{"compound": "RaSr2P2", "space_group": "P-3m1", "method": "r²SCAN+rVV10", "in-plane (ab) hole effective mass [m_e]": 1.2, "hole effective mass along c [m_e]": 2.3}
{"compound": "orthorhombic PbBiFeTiO6", "space_group": "Imm2", "method": "r²SCAN+U", "hole effective mass along the b axis [m_e]": 0.42, "a-axis hole effective mass [m_e]": 0.81, "hole effective mass along c [m_e]": 11}
{"compound": "monoclinic KDy(SO4)2·H2O", "space_group": "P21/c", "method": "DFT-r2SCAN", "hole effective mass along the b axis [m_e]": 24, "effective hole mass 4° away from the [101] direction [m_e]": 24, "effective hole mass 6° away from the [10−1] direction [m_e]": 44}
{"compound": "tetragonal Pb2Cu(OH)2Cl3", "space_group": "I41/acd", "method": "r²SCAN+rVV10", "in-plane (ab) hole effective mass [m_e]": 15, "hole effective mass along c [m_e]": 1.1}
{"compound": "GeS", "space_group": "P42/mnm", "method": "DFT-r2SCAN", "in-plane (ab) hole effective mass [m_e]": 0.17, "hole effective mass along c [m_e]": 0.087, "observed": "GeS (orthorhombic layered, Pnma): hole mass = 1.59 m_e (along b, 77 K, ARPES), hole mass = 2.44 m_e (along c, 77 K, ARPES)"}
{"compound": "MgTiI4", "space_group": "P2/m", "method": "r²SCAN+U+rVV10", "hole effective mass along the b axis [m_e]": 1.9, "a-axis hole effective mass [m_e]": 2.3}
{"compound": "monoclinic Ba6PdSe5", "space_group": "C2/m", "method": "r²SCAN+rVV10", "effective hole mass 8° away from the [10−1] direction [m_e]": 1.1, "hole effective mass along the b axis [m_e]": 5.3, "effective hole mass 8° away from the [101] direction [m_e]": 6.0}
{"compound": "tetragonal Cs2KCa2Cl7", "space_group": "I4/mmm", "method": "r²SCAN+rVV10", "in-plane (ab) hole effective mass [m_e]": 4.2, "hole effective mass along c [m_e]": 33}